Calculated properties

We ran r2SCAN on hexagonal zirconium tin carbide Zr5Sn3C (P6_3/mcm, no. 193) and found that its mean atomic volume is 20.2 A^3/atom. When it is measured, the volume is 19.82 Å³/atom (diffraction). We ran r2SCAN on tetragonal Ge5ILa8 (I-4, no. 82) and found that its mean atomic volume is 29.9 A^3/atom. When orthorhombic intermetallic KAuGa (Pnma, no. 62) is calculated with r2SCAN, the mean atomic volume is 23.9 A^3/atom. When tetragonal thorium germanide Th3Ge2 (P4/mbm, no. 127) is calculated with r2SCAN, the mean atomic volume is 26.6 A^3/atom. In the lab, it shows a volume of 26.51 Å³/atom (diffraction). We ran r2SCAN on CrSi2-type Ge2Nb and found that its mean atomic volume is 16.2 A^3/atom. We ran r2SCAN+rVV10 on Cu3GeTe4 (I-42m) and found that its mean atomic volume is 25.8 A^3/atom. We ran r2SCAN on tetragonal intermetallic Ca2Au2Pb (P4/mbm, no. 127) and found that its mean atomic volume is 24.9 A^3/atom. Experimentally, it has a volume of 24.72 Å³/atom (293 K, diffraction). We ran r2SCAN on triclinic GeLiS2 (P-1, no. 2) and found that its mean atomic volume is 21.2 A^3/atom.